## Al3As2Sb (space group Imm2, No. 44)
r2SCANh results
calculated energy gap: 1.8 eV

## NNb2P3Ta2 (space group C2, No. 5)
GGA-PBE results
calculated energy gap: 0.0 eV

## CaMoO8SrW (space group I-4, No. 82)
HSE06@PBE results
calculated energy gap: 5.5 eV

## (001)-oriented EuO surface (space group Fm-3m, No. 225), film thickness 5.1 Å
HSEsol results
calculated energy gap: 0.0 eV
measured: bulk EuO (Fm-3m): band gap = 1.12 eV

## MgCd2HgSe4 (space group Pmm2)
r²SCAN results
calculated energy gap: 1.0 eV

## (001)-oriented ClK surface, film thickness 18.7 Å
GGA-PBEsol results
calculated energy gap: 5.0 eV
measured: bulk ClK (Fm-3m): band gap = 8.7 eV (single crystal, direct)

## AlN3Sc2 (space group I4/mmm, No. 139)
GGA-PBEsol results
remark: doubtful: the gap is so narrow that the bands may be crossed or inverted
calculated energy gap: 0.1 eV

## (10-10)-oriented wurtzite SeZn surface (space group P63mc, No. 186), film thickness 6.9 Å
HSE06@PBE results
calculated energy gap: 2.9 eV
measured: bulk SeZn (wurtzite, P63mc): band gap = 2.8 eV (0 K, direct)

## Cs4CdAsP (space group R3m), (11-20) surface, 15.5 Å film
r²SCAN results
calculated energy gap: 0.7 eV

## (11-20)-oriented CuPt-ordered GaInP2 surface, film thickness 8.0 Å
AM05 results
calculated energy gap: 1.3 eV
measured: bulk GaInP2 (CuPt-ordered, R3m): band gap = 1.8 eV (298 K, approximate, spontaneously ordered sample)

## NNb, film with its surfaces parallel to the (11-20) planes, approx. thickness 9 Å, Sc instead of the outermost Nb
GGA-PBEsol results
calculated energy gap: 0.0 eV

## OZn, film with its surfaces parallel to the (100) planes, ca. 11 Å thick
HSEsol results
calculated energy gap: 2.6 eV

## (10-10)-oriented AlN surface, film thickness 13.6 Å
HSEsol results
calculated energy gap: 3.9 eV
measured: bulk AlN (wurtzite, P63mc): band gap = 6.2 eV (300 K, direct)

## (11-20)-oriented Pb2SSe surface (space group R-3m, No. 166), film thickness 8.6 Å
HSE06 results
calculated energy gap: 1.9 eV
measured: bulk PbS0.5Se0.5 (alloy, Fm-3m): band gap = 0.33 eV (300 K)

## CdMg2ZnTe4 (space group Pm)
r2SCAN+D3(BJ) results
calculated energy gap: 2.1 eV

## ZrSn2GeSi2N8 (space group Pm)
LDA results
calculated energy gap: 1.4 eV

## (010)-oriented GeS2Sn surface (space group Cm, No. 8), film thickness 3.9 Å
HSE06@PBE results
calculated energy gap: 1.8 eV

## α-CaH2
GGA-PBEsol results
calculated energy gap: 2.8 eV

## (11-20)-oriented alpha-B2Mo surface, film thickness 4.5 Å
rev-vdW-DF2 results
calculated energy gap: 0.0 eV
measured: bulk B2Mo (hexagonal, P6/mmm): band gap = 0 eV (metallic, no gap)

## Al6N3AsP2 (space group P31m)
GGA-PBEsol results
calculated energy gap: 0.0 eV

## Ge3Pb2SiSn6 (space group C2, No. 5)
GGA-PBE results
calculated energy gap: 0.0 eV

## HfNiSi2 (space group Pmn21)
GGA-PBEsol results
calculated energy gap: 0.0 eV

## β-InSe (space group P63/mmc)
revPBE+D3 results
calculated energy gap: 0.5 eV
measured: band gap = 1.34 eV (12 K, photoluminescence)

## Cl2Fe (space group R-3m, No. 166), 2D form, 1L
LDA (VWN) results
calculated energy gap: 0.0 eV